DFT results

DFT (LDA) gives Y2Fe14B (P4_2/mnm, tetragonal) a spin magnetic moment of Y of 0.05 μ_B, a spin magnetic moment of Fe of 1.61 μ_B and a spin magnetic moment of B of 0.03 μ_B. As measured, it has an ordered moment of 1.95 μB (for Fe, 4c site, neutron diffraction).
revPBE+D3 predicts that hcp Y (P6_3/mmc, hexagonal) has a spin magnetic moment of Y of 0.00 μ_B.
MS2 predicts that C15 YFe2 (Fd-3m) has a spin magnetic moment of Y of 0.33 μ_B and a spin magnetic moment of Fe of 2.12 μ_B. As measured, YFe2 (Fd-3m) has an ordered moment of 1.77 μB (cubic, for Fe, from net magnetization and neutron Y moment).
LAK predicts that YFe3 (R-3m, rhombohedral) has a spin magnetic moment of Y of 0.65 μ_B and a spin magnetic moment of Fe of 2.99 μ_B. As measured, YFe3 (R-3m) has an ordered moment of 1.77 μB (polycrystal, for Fe, 2 K, mean over Fe sites).